scheelite ZrGeO$_{4}$ was studied in r2SCAN meta-GGA, where its α$_{V}$/3 at 300 K (r2SCAN, full QHA) equals 4.9 ppm/K, its degree of cancellation of the positive thermal expansivity contribution by negative-γ phonon modes at T = 300 K (r2SCAN meta-GGA) equals 2 %, its r²SCAN coefficient of thermal expansion along the direction of lowest expansion at 300 K equals 3.5 ppm/K and its maximum coefficient of linear thermal expansion in any direction at 300 K (r2SCAN) equals 7.4 ppm/K.
Experiment gives HfSiO4 (I41/amd) a linear thermal expansion coefficient of 2.77 10⁻⁶/K (polycrystal, 298 K, high-temperature XRD). Within r2SCAN meta-GGA, HfSiO4 in I41/amd is found to have an α$_{V}$/3 at 300 K (r2SCAN, full QHA) of 2.9 ppm/K, a degree of cancellation of the positive thermal expansivity contribution by negative-γ phonon modes at T = 300 K (r2SCAN meta-GGA) of 14 %, a r²SCAN coefficient of thermal expansion along the direction of lowest expansion at 300 K of 2.1 ppm/K and a maximum coefficient of linear thermal expansion in any direction at 300 K (r2SCAN) of 4.3 ppm/K.